NaSbBr2F2 (P1) by r²SCAN -> theoretical energy gap 3.56 eV
GeCl2 (germanium dichloride) (Pnma) by HSE -> theoretical energy gap 2.91 eV
RbMoOCl5 (Imm2) by r2SCAN+rVV10 -> theoretical energy gap 0.56 eV
Sb4O5Br2 (P2_1/c) by r²SCAN -> theoretical energy gap 2.71 eV [experiment: band gap = 3.4 eV (powder, UV-vis absorption edge)]
zinc-blende mercury selenide by r2SCAN+rVV10 -> theoretical energy gap 0.00 eV [experiment: band gap = 0.0 eV (zero-gap material)]
MgSnN2 (magnesium tin nitride) (I-42d) by r²SCAN -> theoretical energy gap 1.49 eV [experiment: MgSnN2 (alloy, Fm-3m): band gap = 2.3 eV]
In2Te3 (indium(III) telluride) (Cc) by HSE -> theoretical energy gap 1.21 eV [experiment: In2Te3 (α, F-43m): band gap = 1.1 eV (298 K)]
γ-tin nitride by HSE -> theoretical energy gap 1.64 eV [experiment: band gap = 1.6 eV (γ, spinel, direct, approximate)]